Calculated properties

PBE run on CaCdF4 (P4/mmm), +0.8% biaxial strain in the (100) plane finished: c = 5.538 Å, mass per unit volume = 4.538 g cm⁻³, mean nearest-neighbour distance = 2.375 Å, minimum first-shell coordination distance d_min of F = 2.375 Å, longest F–neighbour distance in the first coordination sphere = 2.397 Å, (100) out-of-plane strain = -0.817 %
EAM (force field) run on AgAl3 (Cmmm), uniaxially strained by +1.6% along [010], zero transverse strain finished: E(ε) − E(0) = 1.499 meV/atom, uniaxial stress (+ tensile, − compressive) = 1.713 GPa
HSE06@PBE run on 1T-HfS2 (P-3m1), -2% biaxial strain in the (0001) plane finished: computed E_gap = 1.56 eV [lab value: unstrained HfS2 (P-3m1): band gap = 1.96 eV (indirect)]
PBEsol run on B4NAs3 (R3m) finished: cell volume per atom = 11.9 A^3/atom
mBJ run on KMgNiO6I (P312), +2.4% (0001) biaxial strain (remark: doubtful) finished: hole effective mass (harmonic mean over directions) = 5.057 m₀
PBEsol run on WMoN3F3 (Cm), +2.4% biaxial strain in the (100) plane, other dimensions held finished: average DOS within approximately ±0.2 eV of the Fermi level = 0.395 states/eV per atom, E(ε) − E(0) = 12.65 meV/atom, mean in-plane stress σ∥ (positive = tensile) = 5.578 GPa
PBEsol run on NbAs (I41md) finished: mass per unit volume = 8.105 g cm⁻³, mean nearest-neighbour distance = 2.605 Å, unit-cell edge length a = 3.445 Å, c = 11.59 Å, average As-site bond length (6 nearest neighbors) = 2.610 Å [lab value: density = 7.93 g/cm³ (tetragonal), a = 3.454, c = 11.684 Å (tetragonal, powder, 300 K, synchrotron XRD)]
PBEsol run on In3GaSb4 (R3m) (remark: doubtful) finished: average DOS within approximately ±0.2 eV of the Fermi level = 0.029 states/eV per atom
PET-OMAD-S (machine-learned potential) run on W2MoO9 (Cmmm), -1% (010) biaxial strain finished: cell volume per atom = 14.8 A^3/atom
HSE06 run on Ruddlesden–Popper KLaTiO4, +1.6% (001) biaxial strain finished: computed direct band gap = 4.191 eV [lab value: unstrained KLaTiO4 (P4/nmm): band gap = 4.09 eV (powder)]
PBE run on WNiAl2 (Fm-3m), at the lattice parameters of NbNiAl2 finished: magnetization M = 0.01 Bohr magnetons per atom
LDA run on Al2Ga2P3As (Pm), -0.8% uniaxial strain along [100] finished: CBM effective mass = 0.29 m₀
PET-MAD-S 1.6 (machine-learned potential) run on YNi2Si2 (I4/mmm) finished: frequency of the lowest Γ-point optical mode (negative values denote imaginary frequencies) = 166.4 1/cm
r2SCAN run on Hf5N5O2 (C2/m) finished: average DOS within approximately ±0.4 eV of the Fermi level = 0.105 states/eV per atom
PBEsol run on SnSi2O6 (C2), +1.6% biaxial strain in the (001) plane finished: CBM effective mass = 0.58 m₀
r2SCAN run on SrCa3Zn2N4 (Amm2) finished: CBM effective mass = 1.27 m₀
PBE+D3(BJ) run on bulk Janus 3R-MoSSe, at 3 GPa finished: volume change = -4.688 %
r2SCAN run on GeTa2C2Sn (P3m1), -1% biaxial strain in the (0001) plane finished: average DOS within approximately ±0.2 eV of the Fermi level = 0.449 states/eV per atom
PBE+U run on Rb2Mn4O9 (P4_2/m) finished: unit-cell edge length a = 5.836 Å, c = 14.54 Å
PET-MAD-S 1.6+D3(BJ) (machine-learned potential) run on WSSe (P-3m1), -2.4% uniaxial strain along [1-100] (remark: without LO-TO splitting) finished: highest-frequency Γ mode without LO–TO splitting = 420 1/cm [lab value: WSSe (P3m1): highest zone-centre phonon = 422 cm⁻¹ (film, 1 layer, 10 K, Raman)]
PBEsol run on HfZrO4 (Pc), -2% biaxial strain in the (100) plane finished: computed E_gap = 3.78 eV
r2SCAN run on Mg2Cu (P6_222) finished: average DOS within approximately ±0.4 eV of the Fermi level = 0.306 states/eV per atom
PBEsol run on BaSb2Te4, atomically thin sheet, at the lattice parameters of PbSb2Te4 finished: computed direct band gap = 1.196 eV
PBEsol run on AlPO4 (I-4), uniaxially strained by +2.4% along [110], zero transverse strain (remark: without LO-TO splitting) finished: highest-frequency Γ mode without LO–TO splitting = 1102 1/cm
optB86b-vdW run on CsW2O6 (Fd-3m) finished: average DOS within approximately ±0.4 eV of the Fermi level = 0.506 states/eV per atom
PBEsol run on BaSrHfTiO6 (P4/mmm) finished: bulk modulus B0 = 175 GPa
PBEsol run on SiO2 (P1), -1% (001) biaxial strain finished: CBM effective mass = 0.58 m₀ [lab value: SiO2 (amorphous): electron mass = 0.5 m_e (film, tunnelling effective mass, thermally grown thin oxide, Fowler-Nordheim tunnelling)]
PBEsol run on Nb2TiVO8 (Cm) (remark: doubtful: the average over energy may be far from the value at the Fermi level itself, and can even change the other way) finished: average DOS within approximately ±0.4 eV of the Fermi level = 0.402 states/eV per atom, DOS spin polarization near EF = 61.19 %
PBEsol run on magnetite (Fe3O4) (Fd-3m), at 8 GPa finished: average DOS within approximately ±0.4 eV of the Fermi level = 0.508 states/eV per atom, DOS spin polarization near EF = -55.82 %, maximum spin magnetic moment on a single atom = 3.407 μ_B [lab value: Fe3O4 (Fd-3m) at ambient pressure: ordered moment = 4 μB (powder, for Fe, 298 K, A (tetrahedral) site, room temperature uncertain)]
PBEsol run on Na2MnFeF6 (C2/m) (remark: not the ground state) finished: maximum spin magnetic moment on a single atom = 4.606 μ_B
LDA run on In2AlAsSb2 (Imm2) finished: cell volume per atom = 29.7 A^3/atom
r2SCAN run on Pb2ScNbO6 (P4/mmm) finished: computed E_gap = 1.78 eV [lab value: Pb2ScNbO6 (alloy, Pm-3m): band gap = 3.2 eV (optical absorption edge)]